Calculated properties

With r2SCAN+rVV10, we obtain for monoclinic LaGeSe3 (space group P21/c) a shear elastic modulus of 22 GPa and an elastic modulus (E) of 57 GPa. Calculations on AgZn2GaS4 (space group I-42m) with r2SCAN yield a crystal density of 4.42 g cm⁻³, a ΔE vs. competing phases of 10 meV per atom and a cohesion energy of 3.36 eV per atom. With rev-vdW-DF2, we obtain for monoclinic Nb3MoSe8 (space group Pm) an atomic volume of 21.3 Å³/atom. Calculations on tetragonal strontium magnesium tungstate (space group I4/m) with r2SCAN yield an atomic volume of 12.3 Å³/atom. With r2SCAN, we obtain for Zr10In3Sb3 (space group Fmm2) an atomic volume of 22.4 Å³/atom. With r2SCAN+rVV10, we obtain for orthorhombic lithium hydrosulfide (space group Pcca) a STH level depth of 1.79 eV and an energy gain upon hole self-trapping of 0.28 eV. With r2SCAN, we obtain for a (001) slab of tetragonal Zr4TiN5 (space group I4/m) (remark: on (001), next to Zr) a dissociation barrier of adsorbed H2 (r2SCAN) of 0.55 eV, an Ea(H2(g) dissociative adsorption, r2SCAN) of 0.43 eV, an energy of dissociatively adsorbed H2 with adjacent fragments, using the r²SCAN functional of -0.33 eV and a r2SCAN TS energy for H2 dissociation relative to the gas-phase molecule and clean surface of 0.43 eV. With r2SCAN+rVV10, we obtain for orthorhombic Cs3AuGe4 (space group Pmmn) a magnetization M of 0.00 μB/atom. Calculations on rhombohedral Sr2Pt3 (space group R-3m) with r2SCAN yield a shear elastic modulus of 31 GPa and an elastic modulus (E) of 83 GPa. Calculations on a (100) slab of orthorhombic zinc silicon nitride (space group Pna21) with r2SCAN+rVV10 yield an IP of 5.69 eV. Calculations on an indium-on-magnesium substitution (In_Mg) in chalcopyrite magnesium germanium arsenide with the study of a defect (r2SCAN, against HSE06's band edges) yield a defect formation energy E_f (EF at midgap, most favorable chemical potentials) of 0.23 eV. Calculations on a (110) slab of cubic Ba3Rh4Sn4 (space group I-43m) with r2SCAN yield a surface formation energy of 0.85 J m-2. Calculations on La2Rh3Ge (space group R-3m) with r2SCAN yield an atomic volume of 19.0 Å³/atom. Calculations on tetragonal SrZn11 (space group I41/amd) with r2SCAN yield an atomic volume of 15.9 Å³/atom. Experiment gives SrZn11 (I41/amd) a volume of 16.61 Å³/atom (298 K, diffraction). With r2SCAN, we obtain for the (103) surface of Sc4Co3Ru (space group P4/mmm) a surface formation energy of 2.07 J m-2. With r2SCAN, we obtain for trigonal Mn4Fe2Ga3 (space group P-3m1) a magnetization M of 2.10 μB/atom.